DFT results

Crystal; Symmetry; System; experiment; Method; Result
AcSCl; No. 216; -1% (111) biaxial strain; -; HSE06; "theoretical Eg^dir 4.830 eV; strain energy 1.465 meV/atom; mean in-plane stress σ∥ (positive = tensile) -0.753 GPa"
SrBeSbH; No. 156; +3% axial strain in the [0001] direction; -; HSE06; "theoretical Eg^dir 2.772 eV; strain energy 3.838 meV/atom; axial stress under uniaxial loading (tensile positive) 2.167 GPa"
SrPdH6; R-3m; -; -; LDA (VWN); theoretical Eg^dir 2.461 eV
AgAlSiTe4; I-4; -; -; r2SCAN; theoretical Eg^dir 1.956 eV
Zr3N4; No. 166; (0001) in-plane biaxial strain of +1.6%, no out-of-plane cell relaxation; unstrained Zr3N4 (cubic (c-Zr3N4), I-43d): band gap = 1.6 eV; HSE06; theoretical Eg^dir 2.046 eV
half-Heusler TaRhSn; -; -; -; QSGW; theoretical Eg^dir 2.103 eV
Sb4S3SeTe2; No. 160; -; -; rev-vdW-DF2; theoretical Eg^dir 0.282 eV
K2AcSbTe4; No. 10; -; -; r2SCAN+SOC; theoretical Eg^dir 1.369 eV
BaMg2As2; No. 139; -; -; HSE06; theoretical Eg^dir 1.764 eV
ceria (CeO2); Fm-3m; -1% biaxial strain in the (001) plane; unstrained CeO2 (cubic fluorite, Fm-3m): smallest direct gap = 3.27 eV (powder, UV-vis absorption); HSE06; theoretical Eg^dir 3.704 eV
Pb2HfTiO6; No. 44; -; -; PBEsol+U; theoretical Eg^dir 1.793 eV
Cu2Ga2Se3Te; No. 5; applied [100]–[010] shear of +2.4%; -; HSE06; "theoretical Eg^dir 1.284 eV; strain energy 1.705 meV/atom; shearing stress (τ) 0.970 GPa"
YAuO2; No. 166; -; -; HSE06; theoretical Eg^dir 3.667 eV
wurtzite BeS; -; +1.5% (11-20) biaxial strain; -; HSE06; theoretical Eg^dir 6.137 eV
Tl6WO12; R-3; on the lattice of Sc6WO12; -; DD-RSH-CAM; theoretical Eg^dir 2.855 eV
LaAlSeS; No. 6; +0.8% (001) biaxial strain; -; TASK; theoretical Eg^dir 1.572 eV